Within RPBE, ordered HfTa0.5Nb0.5C2 (110) (#123) (slab thickness = 4.6 Å) (remark: doubtful) is found to have a mean density of states in a window of roughly ±0.2 eV centred on EF of 0.344 states/eV per atom.

The (11-20) surface of TaWC (P3m1) (7.7 Å film) was studied in DFT-PBEsol, where its nearest-neighbor distance averaged over all atoms equals 2.087 angstrom, its z_max − z_min of the slab's atomic positions equals 6.169 angstrom and its minimum interatomic distance equals 2.031 angstrom.

MoHfN2 (11-20) (#187) (slab thickness = 8.9 Å) was studied in DFT-PBE, where its E_vac − EF equals 3.94 eV.

Ni2Fe3 (010) (#69) (slab thickness = 5.7 Å) was studied in DFT-PBE, where its net spin moment equals 1.94 μB/atom.

Within PW91, Al2RhRu (110) (#123) (slab thickness = 8.4 Å) is found to have a mean density of states in a window of roughly ±0.2 eV centred on EF of 0.609 states/eV per atom.

Within PBEsol+D3, indium substituting for cadmium in hexagonal CdCsBr3 (1 of 6 replaced) (remark: doubtful: it includes the strain energy of another functional's geometry) is found to have a substitutional energy of 0.68 eV.

Within DFT (LDA), BiSbCl8 (#71) (remark: doubtful: the cell and its end members may not have kept one structure) is found to have an energy of mixing ΔE_mix (reference states: SbCl4 and BiCl4, both in space group Cmmm) of -3.197 meV atom⁻¹.

Within PBE0@PBE, ordered GaSe0.5S0.5 (110) (#31) (slab thickness = 10.4 Å) is found to have a calculated band-gap energy of 2.90 eV.

Within DFT-PBE, titanium substituting for silicon (site 1 of 2) in ordered Hf0.5Zr0.5SiO4 (#119) (1 of 6 replaced) (remark: doubtful: it includes the strain energy of another functional's geometry) is found to have a substitutional energy of -0.03 eV.

Within HSE06@PBE, ordered GaAs0.5P0.5 (#156) is found to have a calculated maximum bandgap in the neighbourhood of the Fermi energy of 1.738 eV and a calculated ε(lowest unoccupied) − ε(highest occupied) of 1.738 eV. In the lab, GaAs0.5P0.5 (alloy, F-43m) shows a band gap of 2.0 eV (300 K).

The (010) surface of CoNiGeSi (P21/m) (8.1 Å film) was studied in DFT-PBE, where its mean density of states in a window of roughly ±0.2 eV centred on EF equals 0.578 states/eV per atom.

Within hybrid DFT (HSE06), GeBi2Te4 (R-3m) is found to have a calculated min. direct gap of 0.869 eV. Experiment gives it a band gap of 0.18 eV.